Computed values

Compound  Space group  System  Functional  Remark  Result  experimental value
WPtTe4  Cm  at 3 GPa  PBE+D3(BJ)  -  average volume per atom 23.9 Å³/atom  -
Rh3Ge  Pm-3m, cubic  -  PET-OMat-S (machine-learned potential)  -  formation enthalpy -0.22 eV/atom  -
Mn2Ni  P4/nmm, tetragonal  -  LDA  doubtful  average volume per atom 10.0 Å³/atom  -
ordered MoSe0.5Te1.5  P3m1, trigonal  -2.25% (0001) biaxial strain  revTPSS  -  computed E_g^dir 0.925 eV  -
rock-salt LaAs  -  -  MACE-MPA-0 (machine-learned potential)  -  bulk modulus B_0 62 GPa  bulk modulus 92 GPa
NbSe2  -  sheet, +2.4% biaxial strain in its plane  r2SCAN  -  vacuum work function 5.78 eV  -
In3Ga2AlN6  P3m1, trigonal  -  HSE06@PBE  -  computed E_g^dir 1.251 eV  -
rhombohedral BaTiO3  R3m, rhombohedral  -1.2% (0001) biaxial strain  vdW-DF-cx  -  conduction-band effective mass 0.76 m0  unstrained BaTiO3 (phase not stated): electron mass 10 m_e (smallest effective mass, slightly oxygen-deficient)
cubic CsSnCl3  -  -  MS2  -  average volume per atom 34.3 Å³/atom  volume 33.35 Å³/atom (diffraction)
SnPbZr2O6  Pmm2  -  r²SCAN+rVV10  -  average volume per atom 14.4 Å³/atom  -
NaCl-type GaAs  -  -  GFN1-xTB (tight binding)  -  Hill-averaged shear modulus G_H 23.87 GPa; Young's modulus (Voigt–Reuss–Hill average) 64.11 GPa; c11 119.7 GPa; c12 42.29 GPa; c44 17.08 GPa; Poisson's ratio (Voigt–Reuss–Hill average) 0.343  GaAs (F-43m): shear modulus 46.6 GPa, Poisson's ratio 0.244 (isotropic average of measured elastic constants); GaAs (zincblende, F-43m): Young's modulus 120 GPa
HfWZrC3  P-3m1, trigonal  P = 15 GPa  PBE  -  electronic density of states near the Fermi level (within about 0.4 eV) 0.250 states/eV per atom  -
In2GaAl3P2N4  P1, triclinic  -  PBE  -  conduction-band effective mass 0.16 m0  -
CoNi2TeO6  R3, rhombohedral  -  PET-OMat-S (machine-learned potential)  -  c44 61.92 GPa  -
ordered ZrSe0.5Te1.5  P3m1, trigonal  uniaxial strain ∥ [1-100]: +2.4%, transverse dimensions constant  LDA  -  electronic density of states near the Fermi level (within about 0.4 eV) 0.429 states/eV per atom  -
BiGa2N3  Imm2, orthorhombic  -  rVV10  doubtful: the gap is so narrow that the bands may be crossed or inverted  computed E_g^dir 0.306 eV  -
SiO2  I4/mmm, tetragonal  P = 9 GPa  PBE+D3  doubtful  directional harmonic mean hole mass ⟨1/m_h*⟩⁻¹ 1.731 m0  -
MgAl2CGe  P3m1, trigonal  -  SCAN  -  electronic density of states near the Fermi level (within about 0.2 eV) 0.136 states/eV per atom  -
Y5InN6  C2/m, monoclinic  -  PBE  -  computed energy band gap 0.65 eV  -
HfN  Fm-3m  at 9 GPa  PBEsol  -  average volume per atom 11.0 Å³/atom  HfN (Fm-3m) at ambient pressure: volume 11.53 Å³/atom (diffraction)
Fe2CoNi  P4/mmm  -  PET-OMat-S (machine-learned potential)  -  formation enthalpy 0.00 eV/atom  -
Mg4GeSiO8  P3m1, trigonal  -  mBJ  -  computed energy band gap 6.16 eV  -
RbAgS  I4/mmm  -  PBE  -  conduction-band effective mass 0.48 m0  -
GeTiCSn  P3m1, trigonal  -  PBE  -  electronic density of states near the Fermi level (within about 0.2 eV) 0.682 states/eV per atom; mean magnitude of the group velocity on the Fermi surface 2.744 10⁵ m/s  -